Simulation summary

crystal	symmetry	case	expt.	method	result
RuCuGa2	Fm-3m	-	-	RPA@r2SCAN	ΔEf -0.15 eV per atom
Al2Ge2O7	C2/m, no. 12	-	-	PBEsol	min. optical phonon freq. at Γ (imag. as negative) -86.61 cm⁻¹; mean clamped-ion dielectric constant 3.413; directionally averaged long-wavelength refractive index 1.847
HfZrCu2	P4mm, no. 99	using the HfZrAg2 cell parameters	-	r²SCAN	room-temperature resistivity 34.0 micro-ohm cm
Sr3PbO4	Amm2	-	-	r²SCAN	mean atomic volume 17.4 Å³/atom
ZrPt	Pmma, no. 51	-	ZrPt (Pm-3m): volume = 18.13 Å³/atom (diffraction)	PBEsol	mean atomic volume 17.7 Å³/atom
K3OCl	P4/mbm, no. 127	-	-	PBEsol	mean atomic volume 26.3 Å³/atom
AgCuMgSnTe4	I-4	+1% uniaxial strain along [001]	-	r²SCAN	mean atomic volume 31.8 Å³/atom
Co3Ge	Pm-3m	-	-	r²SCAN	min. optical phonon freq. at Γ (imag. as negative) 158.1 cm⁻¹